Calculated properties

GaCl2 (digallium tetrachloride) in #52
functional: r²SCAN+rVV10
density: 2.96 g/cm3
ΔE vs. competing phases: 30 meV atom⁻¹
energy of cohesion: 3.11 eV/atom
measured: density = 2.74 g/cm³

Sn3SbI5Cl4 in #2
functional: HSE06+D3
theoretical band-gap energy: 2.90 eV

Tl2BaO2 in #166
functional: rev-vdW-DF2
mean atomic volume: 22.8 Å^3/atom

SnHPO3 (stannous phosphite) in #9
functional: r²SCAN+rVV10
mean atomic volume: 14.0 Å^3/atom
measured: volume = 14.62 Å³/atom (295 K, diffraction)

MnIn4ON4 in #36, (010) slab
functional: PET-MAD, on structures that it relaxed and DFT didn't
remark: on the MnO side of (010), next to Mn
CH4 dissociation barrier starting from the gas-phase molecule, with energies and relaxed structures from a machine-learned interatomic potential: 0.30 eV
activation energy for CH4* dissociation (ML potential energies and geometries): 0.62 eV
CH4 dissociation TS energy from a machine-learning potential on structures it optimized: 0.30 eV
dissociative adsorption energy of CH4 with fragments on neighboring sites, relaxed and evaluated with a machine-learned potential: 0.26 eV

RbCa2AsBr2 in #164
functional: DFT-HSE06
theoretical minimum direct band gap: 2.00 eV

OsBeSi in #62, (210) slab
functional: DFT-r2SCAN
surface energy σ: 1.27 J m⁻²

HgCd5Te2Se4 in #5
functional: r²SCAN+rVV10
net spin moment: 0.00 Bohr magnetons per atom

MnAl4 in #229
functional: DFT-r2SCAN
mean atomic volume: 17.9 Å^3/atom

gadolinium orthoaluminate perovskite, ion: Cu, by: interstitial, directions: 1
functional: r²SCAN (on a learned potential's structures, which DFT didn't relax again where its forces were small, with any size correction from that potential's own relaxations)
lowest energy barrier for long-range migration of interstitial Cu: 0.66 eV

RbLiGaSbTeO8 in P-4
functional: DFT-PBEsol
mean atomic volume: 12.3 Å^3/atom

LaNiZn in #189, (20-21) slab, no spin
functional: DFT-r2SCAN
surface energy σ: 1.03 J m⁻²

Ti3Hg2B4 in #164
functional: r²SCAN+rVV10
K0: 164 GPa

RbCu3S2 in #164, copper-site nickel (Ni_Cu)
functional: the study of a defect in DD-RSH-CAM (with r²SCAN's lattice and size correction)
DD-RSH-CAM donor ionization energy: 2.27 eV
DD-RSH-CAM depth of the defect's deepest level from the nearer band edge: 1.67 eV

Hf2NiRuSb2 in I-42d
functional: DFT-HSE06
theoretical minimum direct band gap: 1.10 eV
theoretical Eg (with SOC): 0.77 eV

SrCa2Pb4S7 in #139
functional: HSE06 with spin-orbit coupling where it matters, at 300 K
hole density-of-states effective mass (HSE06): 1.13 m_0

Al5GeP4 in I-4, (110) surface
functional: DFT-PBEsol
surface energy σ: 0.80 J m⁻²

K2Mo2O7 (dipotassium dimolybdate) in #2, (012) slab
functional: DFT-PBEsol
surface energy σ: 0.23 J m⁻²

RhBi3 in #204
functional: r²SCAN+rVV10
enthalpy of formation: -0.17 eV/atom

cubic tantalum(IV) carbide, (100) slab
functional: DFT-r2SCAN
surface energy σ: 1.68 J m⁻²
measured: TaC (phase not stated): mean surface energy = 1.29 J/m² (1373 K)

RbBaSbO4 in #19
functional: DFT-HSE06
theoretical minimum direct band gap: 4.62 eV
theoretical Eg (with SOC): 4.62 eV

CrB-type ScSi in Cmcm, elements: metals
functional: DFT-r2SCAN
minimum anti-site pair energy: 4.83 eV

Sc5Si2Sb2 in #64
functional: DFT-r2SCAN
mean atomic volume: 21.5 Å^3/atom

CdCl2 (cadmium dichloride) in #164, (0001) slab
functional: r²SCAN+rVV10
ionization energy: 8.34 eV

ZnInGaO4 (IGZO) in #10
functional: DFT-HSE06
theoretical minimum direct band gap: 3.35 eV
theoretical Eg (with SOC): 3.02 eV
density: 6.38 g/cm3
ΔE vs. competing phases: 12 meV atom⁻¹
measured: ZnInGaO4 (R-3m): band gap = 3.27 eV (powder, optical gap); ZnInGaO4 (amorphous): density = 5.9 g/cm³ (film, X-ray reflectivity); ZnInGaO4 (phase not stated): band gap = 3.4 eV

TaW2CoB3 in Cmcm
functional: DFT-r2SCAN
density: 14.53 g/cm3
ΔE vs. competing phases: 13 meV atom⁻¹
energy of cohesion: 7.27 eV/atom
D(EF): 0.42 per eV per atom

CaBAsO5 in P31
functional: DFT-r2SCAN
K0: 103 GPa

CsAlTe2 in #15
functional: r²SCAN+rVV10
density: 4.31 g/cm3
ΔE vs. competing phases: 11 meV atom⁻¹
energy of cohesion: 3.38 eV/atom

Be3TeSe2 in #169
functional: r²SCAN+rVV10
net spin moment: 0.00 Bohr magnetons per atom

Ru3Zn2 in P-3m1
functional: DFT-r2SCAN
mean atomic volume: 13.7 Å^3/atom

Bi14WO24 in #1
functional: DFT-HSE06
theoretical band-gap energy: 3.80 eV

Li2Ta7C6N2 in #12
functional: DFT-r2SCAN
enthalpy of formation: -0.72 eV/atom